r²SCAN+U run on La₂NiO₄ (Immm) finished: cell volume per atom = 14 Å³ per atom; vs experiment: La2NiO4 (Cmce): volume = 13.47 Å³/atom (diffraction)
r²SCAN run on ThHg2 (P6/mmm) finished: cell volume per atom = 25 Å³ per atom; vs experiment: ThHg2 (P63/mmc): volume = 24.96 Å³/atom (diffraction)
GGA-PBEsol run on SrCa₈P (P3̄m1) finished: cell volume per atom = 40 Å³ per atom
r²SCAN run on Co₃Cu₂Be₃Si (I4mm) finished: cell volume per atom = 9 Å³ per atom
r²SCAN+rVV10 run on iron oxyhydroxide (R3m) finished: cell volume per atom = 9 Å³ per atom; vs experiment: FeO(OH) (Cmc21): volume = 9.31 Å³/atom (diffraction)
r²SCAN run on Sr3TeO6 (R-3) finished: cell volume per atom = 15 Å³ per atom; vs experiment: Sr3TeO6 (P-1): volume = 14.36 Å³/atom (296 K, diffraction)
r²SCAN+rVV10 run on CuBe₃ (Fm3̄m) finished: cell volume per atom = 9 Å³ per atom
r²SCAN+rVV10 run on rubidium lead bromide (P4/mbm) finished: cell volume per atom = 38 Å³ per atom
rev-vdW-DF2 run on TaMoSe2S2 (P-6m2) finished: cell volume per atom = 20 Å³ per atom
r²SCAN run on RbLiCdO₂ (C2/m) finished: cell volume per atom = 16 Å³ per atom
r²SCAN run on CsGaSi₂O₆ (C222₁) finished: cell volume per atom = 17 Å³ per atom
r²SCAN+rVV10 run on TlInF₆ (R3̄) finished: cell volume per atom = 14 Å³ per atom
GGA-PBE run on Sc₂GaC (P6₃/mmc) finished: cell volume per atom = 17 Å³ per atom
r²SCAN+rVV10 run on ThAsPo₃ (P4/nmm) finished: cell volume per atom = 33 Å³ per atom
GGA-PBEsol run on SrNi₃S₄ (I4̄2m) finished: cell volume per atom = 18 Å³ per atom
r²SCAN+rVV10 run on In2SiS3 (P-1) finished: cell volume per atom = 25 Å³ per atom
r²SCAN+rVV10 run on NaMnAs (P4/nmm) finished: cell volume per atom = 20 Å³ per atom; vs experiment: volume = 20.87 Å³/atom (diffraction)
r²SCAN+rVV10 run on Cs2AgAlI6 (Fm-3m) finished: cell volume per atom = 38 Å³ per atom
r²SCAN+rVV10 run on Cs₂YSe₆ (R3̄) finished: cell volume per atom = 32 Å³ per atom
r²SCAN run on NaSbBr₂F₂ (P1̄) finished: cell volume per atom = 23 Å³ per atom
r²SCAN+rVV10 run on lead iodide (Pnma) finished: cell volume per atom = 43 Å³ per atom; vs experiment: PbI2 (R-3m): volume = 41.84 Å³/atom (diffraction)
r²SCAN run on Ti2B2H3 (R-3m) finished: cell volume per atom = 7 Å³ per atom
GGA-PBEsol run on BaAg₂SnGe (I4mm) finished: cell volume per atom = 24 Å³ per atom
r²SCAN run on PbGeS3 (P21/c) finished: cell volume per atom = 27 Å³ per atom
r²SCAN run on CsVTeO₆ (C2) finished: cell volume per atom = 14 Å³ per atom
r²SCAN+rVV10 run on LiNb₂Se₄ (R3̄m) finished: cell volume per atom = 20 Å³ per atom
r²SCAN run on Sr3Mg3CuCd2 (P-62m) finished: cell volume per atom = 29 Å³ per atom
optB86b-vdW run on BaPtTe2 (Cmcm) finished: cell volume per atom = 33 Å³ per atom
HSE run on CaZn2P2 (P-3m1) finished: cell volume per atom = 19 Å³ per atom; vs experiment: volume = 19.31 Å³/atom (diffraction)
r²SCAN+rVV10 run on BaPdBi (P2₁3) finished: cell volume per atom = 32 Å³ per atom
GGA-PBEsol run on Ca₂Rh₃Ga (R3̄m) finished: cell volume per atom = 17 Å³ per atom
r²SCAN+rVV10 run on Cs2HfOSe2 (Cmcm) finished: cell volume per atom = 32 Å³ per atom